Calculations on S2 Se4 V3 (P-3m1) with PBEsol+SOC yield a DOS near EF (about ±0.2 eV) of 0.546 states/eV per atom, a highest spin moment of any atom of 0.802 μB and a max. abs. orbital moment on a single atom of 0.007 μB.
Calculations on Br3 Cl2 In4 Tl1 (C2/m) with PET-MAD-S 1.6 (machine-learned potential) yield a cell volume per atom of 34.6 Å^3/atom.
Calculations on aluminum niobate (I-4m2) (+2% (001) biaxial strain) with DFT-r2SCAN yield a unit-cell parameter a of 3.879 Å, a length of lattice vector c of 9.267 Å, a ρ of 4.380 g/cm3, a mean distance to the closest neighbouring atom of 1.930 Å, a min. Al–1NN distance of 1.889 Å and a d_max from Al to its first coordination shell of 1.969 Å.
Calculations on Br3 I3 In1 Na2 Sb1 (P1) with DFT-PBEsol (remark: doubtful) yield a low-frequency dielectric constant of 20.9.
With DFT-r2SCAN, we obtain for BaSrAl4S4Se4 (C222) a low-frequency dielectric constant of 8.3.
Calculations on S3 Se1 Sn2 (R-3m) (+2.4% biaxial strain in (0001), no Poisson relaxation) with DFT-r2SCAN yield an energy relative to the unstrained structure of 8.792 meV/atom and an average in-plane stress (σxx + σyy)/2 (tensile > 0) of 2.268 GPa.
With DFT-r2SCAN, we obtain for Al1 Cu1 Te4 Zn2 (I-42m) a me* of 0.13 mₑ.
With MACE-MPA-0 (machine-learned potential), we obtain for Co8AgPd (C2/m) a formation enthalpy of 0.14 eV/atom.
With MACE-MPA-0 (machine-learned potential), we obtain for Au1 Cu2 Pd5 (I4/mmm) a formation enthalpy of -0.07 eV/atom.
Calculations on WNbO4 (Imm2) with DFT-PBEsol yield a cell volume per atom of 16.5 Å^3/atom.
Calculations on Ag2 B1 Ga1 Se3 Te1 (P1) with DFT-r2SCAN yield a formation enthalpy of -0.27 eV/atom.
With r2SCAN+rVV10, we obtain for Mo1 Se8 W3 (P-6m2) (cell parameters taken from W3MoS8) a mean distance to the closest neighbouring atom of 2.496 Å and a mean bond length between the Se site and its 3 nearest neighbours of 2.496 Å.
Calculations on Cu1 Ti3 (Pm-3n) with N12 yield a polycrystalline Poisson's ratio ν (Hill average) of 0.328, an aggregate compressional wave velocity VP of 5.674 km s⁻¹, a transverse wave speed cT in a polycrystalline solid of 2.873 km s⁻¹ and a Debye temperature from elastic constants of 387.8 K.
Calculations on La6Pb3O2 (I4/mmm) (on the lattice of La6Sn3O2) with DFT-r2SCAN (remark: without LO-TO splitting) yield a highest-frequency Γ mode without LO–TO splitting of 285 cm^-1.
With DFT-r2SCAN, we obtain for N4 Ru1 Ti2 Zr1 (R3m) a ρ of 6.974 g/cm3, a mean distance to the closest neighbouring atom of 2.129 Å, a unit-cell parameter a of 3.141 Å, a length of lattice vector c of 28.77 Å and a mean bond length between the Ru site and its 6 nearest neighbours of 2.147 Å.
Calculations on delta′-niobium nitride with DFT-PBEsol yield a cell volume per atom of 10.4 Å^3/atom. Experimentally, it has a volume of 10.55 Å³/atom (diffraction).
With DFT-PBEsol, we obtain for O6 Se2 Sn1 (P21/c) (+1.2% (100) biaxial strain) a cell volume per atom of 15.3 Å^3/atom.
With DFT-r2SCAN, we obtain for Sc3Zr (Pmm2) a unit-cell parameter a of 3.291 Å, a cell length b of 5.137 Å, a length of lattice vector c of 5.746 Å, a ρ of 3.866 g/cm3 and a mean distance to the closest neighbouring atom of 3.189 Å.
With PBE0, we obtain for B2 P1 Sb1 (R3m) a calculated band gap Eg of 1.60 eV.
With GAM, we obtain for TlHBr (Immm) a cell volume per atom of 33.3 Å^3/atom.
Calculations on Mg2Cd3S3Te2 (R3m) (+0.8% uniaxial strain along [11-20]) with PET-OMat-S+D3(BJ) (machine-learned potential) yield an energy relative to the unstrained structure of 0.207 meV/atom and a σ_uniaxial (tensile > 0) of 0.307 GPa.
With DFT-PBEsol, we obtain for germanium ditelluride (I4/mcm) an ω_max(Γ) of the simulation cell of 153.6 cm^-1.
Calculations on Al1 Ti2 (I4/mcm) with DFT-PBEsol yield a cell volume per atom of 16.7 Å^3/atom.
With DFT-PBEsol, we obtain for HgMg3SeTe3 (Amm2) a cell volume per atom of 31.7 Å^3/atom.
Calculations on Al1 Ga2 P3 (P3m1) (cell parameters taken from Ga2AlAs3) with DFT (LDA) yield a calculated band gap Eg of 1.02 eV.
Calculations on calcium indate (Cmcm) with DFT (LDA) yield a cell volume per atom of 12.4 Å^3/atom.
Calculations on C1 Si2 Sn5 (Cmm2) with DFT-HSE06 (remark: without LO-TO splitting) yield a highest-frequency Γ mode without LO–TO splitting of 743 cm^-1.
With BEEF-vdW, we obtain for Al1 Ca3 In2 (Cmmm) (cell parameters taken from Ca3In2Sn) a DOS near EF (about ±0.2 eV) of 0.486 states/eV per atom.
Calculations on As2 Pb1 Rb2 (Ibam) with DFT-PBEsol yield a directionally averaged hole effective mass (harmonic mean) of 1.115 mₑ, a modulus of rigidity (Hill average) of 5.73 GPa, a Hill-averaged Young's modulus of 15.52 GPa, an ω_max(Γ) of the simulation cell of 191.1 cm^-1, a polycrystalline Poisson's ratio ν (Hill average) of 0.355 and an aggregate compressional wave velocity VP of 2.330 km s⁻¹.
With HISS, we obtain for As4 Cd1 In2 Sn1 (I-42m) a calculated band gap Eg of 0.71 eV.
With DFT-r2SCAN, we obtain for As2 O2 Sr2 Te3 (C2/m) a formation enthalpy of -1.43 eV/atom.
Calculations on alpha-PbO2-type germanium dioxide with r2SCAN+D3(BJ)-ATM yield a mean electronic dielectric constant ε∞ of 4.087 and a directionally averaged long-wavelength refractive index of 2.022. Experimentally, GeO2 (P42/mnm) has an electronic permittivity of 4.4 (along c). Experimentally, GeO2 (quartz, P3121) has a refractive index of 1.735.